Calculated properties

rhombohedral Cd₂InSbO₆ (#146)
functional: GGA-PBEsol
remark: without LO-TO splitting
highest zone-center phonon: 681 cm⁻¹

monoclinic C₆H₈Cl₂N₂Ni (#13)
functional: rVV10
remark: without LO-TO splitting
highest zone-center phonon: 3230 cm⁻¹

trigonal Ni₇SnAl₄ (#164)
functional: r²SCAN
remark: without LO-TO splitting
highest zone-center phonon: 393 cm⁻¹

cubic LiYNiSn (#216)
functional: GGA-PBEsol
remark: without LO-TO splitting
highest zone-center phonon: 373 cm⁻¹

rhombohedral BeHg₆Te₇ (#146)
functional: PET-OMAD-S (machine-learned potential)
remark: without LO-TO splitting
highest zone-center phonon: 408 cm⁻¹

tetragonal Sc₂NiAl₄Ge₂ (#139)
functional: PET-OMat-S (machine-learned potential)
remark: without LO-TO splitting
highest zone-center phonon: 359 cm⁻¹

rhombohedral MgPb₂Sn₂Te₅ (#160)
functional: PET-OMAD-S (machine-learned potential)
remark: without LO-TO splitting
highest zone-center phonon: 202 cm⁻¹

monoclinic Au₃Bi₃Te₅Se (#8)
functional: PET-OMAD-S (machine-learned potential)
remark: without LO-TO splitting
highest zone-center phonon: 157 cm⁻¹

cubic americium(IV) oxide (#225)
functional: r²SCAN
remark: without LO-TO splitting
highest zone-center phonon: 440 cm⁻¹

cubic Cr₃Co (#223)
functional: PET-OMat-S (machine-learned potential)
remark: without LO-TO splitting
highest zone-center phonon: 277 cm⁻¹

monoclinic Mn₃TeO₈ (#3)
functional: SevenNet-l3i5 (machine-learned potential)
remark: without LO-TO splitting
highest zone-center phonon: 595 cm⁻¹

tetragonal La₂Ni₂SnSiC₂ (#99)
functional: PET-OMat-S (machine-learned potential)
remark: without LO-TO splitting
highest zone-center phonon: 770 cm⁻¹

tetragonal Ta₄Fe₂NiPtSn₄ (#82)
functional: MACE-MPA-0 (machine-learned potential)
remark: without LO-TO splitting
highest zone-center phonon: 256 cm⁻¹

rhombohedral As₂SSe₂ (#166)
functional: PET-OMat-S+D3(BJ) (machine-learned potential)
remark: without LO-TO splitting
highest zone-center phonon: 258 cm⁻¹

orthorhombic TlAlPAs (#25)
functional: MACE-MPA-0 (machine-learned potential)
remark: without LO-TO splitting
highest zone-center phonon: 367 cm⁻¹

HfPd4Al3 (R-3m)
functional: PET-OMAD-S (machine-learned potential)
remark: without LO-TO splitting
highest zone-center phonon: 318 cm⁻¹

tetragonal Au₈Ge (#139)
functional: PET-MAD-S 1.6 (machine-learned potential)
remark: without LO-TO splitting
highest zone-center phonon: 114 cm⁻¹

orthorhombic ZnGa₅ (#65)
functional: SevenNet-0 (machine-learned potential)
remark: doubtful: it relaxed to a cell whose proportions differ from the given one's by over 8%; without LO-TO splitting
highest zone-center phonon: 114 cm⁻¹

tetragonal Zr₂AgNi₃In₂ (#115)
functional: GGA-PBEsol
remark: without LO-TO splitting
highest zone-center phonon: 215 cm⁻¹

tetragonal ZnSc₂GeN₄ (#121)
functional: MACE-MPA-0+D3(BJ) (machine-learned potential)
remark: without LO-TO splitting
highest zone-center phonon: 655 cm⁻¹

rhombohedral HgCdSeTe (#160)
functional: r²SCAN
remark: without LO-TO splitting
highest zone-center phonon: 173 cm⁻¹

trigonal Fr₃HCl₂ (#164)
functional: HSEsol
remark: without LO-TO splitting
highest zone-center phonon: 564 cm⁻¹

tetragonal Ca₂Ir₄LiSi₃ (#115)
functional: SevenNet-l3i5 (machine-learned potential)
remark: without LO-TO splitting
highest zone-center phonon: 448 cm⁻¹

YMnGe2 (Cmcm)
functional: GGA-PBEsol
remark: not the ground state; without LO-TO splitting
highest zone-center phonon: 332 cm⁻¹

orthorhombic Ag₂TiS₃ (#36)
functional: PET-OMat-S (machine-learned potential)
remark: without LO-TO splitting
highest zone-center phonon: 423 cm⁻¹

orthorhombic MoSn₂ (#70)
functional: GGA-PBEsol
remark: without LO-TO splitting
highest zone-center phonon: 243 cm⁻¹

C18H12N2O2 (C2), at 4 GPa
functional: r²SCAN+D3(BJ)
remark: without LO-TO splitting
highest zone-center phonon: 3288 cm⁻¹

monoclinic Bi₄P₃Se (#6)
functional: HSE06
remark: doubtful: it relaxed to a cell whose proportions differ from the given one's by over 8%; without LO-TO splitting
highest zone-center phonon: 278 cm⁻¹

trigonal Pt₂PdNi₃ (#156)
functional: GGA-PBEsol
remark: without LO-TO splitting
highest zone-center phonon: 282 cm⁻¹

cubic barium silicide (#212)
functional: GGA-PBEsol
remark: without LO-TO splitting
highest zone-center phonon: 368 cm⁻¹
expt.: BaSi2 (orthorhombic, Pnma): highest zone-centre phonon = 486 cm⁻¹ (film, Raman microscopy)

orthorhombic Mg₂HgSnSe₄ (#25)
functional: r²SCAN
remark: without LO-TO splitting
highest zone-center phonon: 220 cm⁻¹

Sc6ZnHgN2 (R32)
functional: PET-OMat-S (machine-learned potential)
remark: without LO-TO splitting
highest zone-center phonon: 456 cm⁻¹